Computed values

Compound; Space group; Case; Method; Remark; Result; observed
zinc rhodate; Fd-3m, No. 227; -; DD-r²SCANH with spin-orbit coupling; -; calculated electronic band gap 2.8 eV; "band gap = 2.1 eV (normal spinel, approximate; ligand-field gap)"
Na2PtBi; F-43m, No. 216; -; a learned potential, on a structure that the potential relaxed and DFT didn't; -; "volume after relaxation with a machine-learning interatomic potential instead of DFT 20.27 Å³ per atom; MLIP formation energy (MLIP-relaxed structure, no DFT relaxation) -0.213 eV/atom; ML-potential decomposition energy (negative if stable, structure relaxed by the potential and not by DFT) 145 meV/atom"; -
SrZnSi; P6_3/mmc, No. 194; -; GGA-PBEsol; -; net magnetization 0.0 μB/atom; -
MgCdIn4Se8; F-43m, No. 216; -; r²SCAN; -; E_f -0.8 eV/atom; -
lithium zinc chloride; I-42m, No. 121; -; r²SCAN+rVV10; -; net magnetization 0.0 μB/atom; -
NaCuTe; P6_3/mmc, No. 194; -; HSE; -; calculated electronic band gap 1.7 eV; -
Ca2Pt2Ge; Immm, No. 71; wavelength: 633, thickness: 10; PBE, for the best-conducting or the mean polarisation; -; lowest plasmon energy (best-conducting or mean polarization) 11.48 eV; -
La4O4Se3; Amm2, No. 38; -; HSE; -; calculated electronic band gap 2.2 eV; band gap = 1.9 eV (powder, diffuse reflectance)
gamma-gallium monoselenide; -; -; vdW-DF-cx; -; "calculated density 5.04 g/cm^3; formation energy with respect to competing phases -66 meV/atom"; GaSe (phase not stated): density = 5.03 g/cm³ (298 K)
YNiAl3; Pnma; -; r²SCAN; -; net magnetization 0.0 μB/atom; -
PbLaO2Cl; I4mm, No. 107; -; r²SCAN; without LO-TO splitting; highest-frequency Γ mode without LO–TO splitting 447 cm⁻¹; -
SrPb3Bi4; Pm-3m, No. 221; -; r²SCAN; -; "calculated density 9.03 g/cm^3; atomisation energy per atom 2.50 eV/atom; total density of states (TDOS) at EF 0.928 per eV per atom"; -